DFT results

We ran MS2 on TaKS₃ [#160] and found that its V/N is 23.3 Å³ per atom.

We ran optB88-vdW on SnHfSe₄ [#10] and found that its V/N is 26.7 Å³ per atom.

We ran MACE-MPA-0 (machine-learned potential) on PdTiSi₂ [#26] and found that its V/N is 14.6 Å³ per atom.

When SnRh₂V [#139] is calculated with GGA-PBEsol, the V/N is 14.8 Å³ per atom. Experimentally, it has a volume of 15.04 Å³/atom (diffraction).

When CoCdTe₂ [#160] is calculated with LDA (remark: not the ground state), the V/N is 27.5 Å³ per atom.

When ilmenite-type calcium stannate is calculated with r²SCAN, the V/N is 13.5 Å³ per atom. When it is measured, the volume is 13.29 Å³/atom (diffraction).

When Tl2O [R-3m] is calculated with LDA, the V/N is 21.6 Å³ per atom. Experimentally, it has a volume of 22.51 Å³/atom (diffraction).

We ran r²SCAN on Zr₄S₅O₃ [#6] and found that its V/N is 18.8 Å³ per atom.

When molybdenum tetraboride (MoB₄) [#71] is calculated with GGA-PBE, the V/N is 8.5 Å³ per atom.

We ran rev-vdW-DF2 on zirconium pentatelluride (ZrTe₅) [#63] and found that its V/N is 33.5 Å³ per atom.

We ran MACE-MPA-0 (machine-learned potential) on Pt₆SiGe₃ [#12] and found that its V/N is 16.1 Å³ per atom.

When InAlSc₃N₅ [#63] is calculated with PET-OMat-S (machine-learned potential), the V/N is 11.3 Å³ per atom.

We ran GGA-PBEsol on Ti₂ZrN₃ [#15] and found that its V/N is 10.2 Å³ per atom.

When Al₂Ga₇InAs₁₀ [#6] is calculated with GGA-PBE, the V/N is 24.2 Å³ per atom.

We ran GGA-PBEsol on CoPd [R-3m] and found that its V/N is 12.8 Å³ per atom.

When LiI [Fm-3m] is calculated with PET-OMAD-S (machine-learned potential), the V/N is 25.7 Å³ per atom. Experimentally, LiI (Fm-3m) has a volume of 27.00 Å³/atom (diffraction).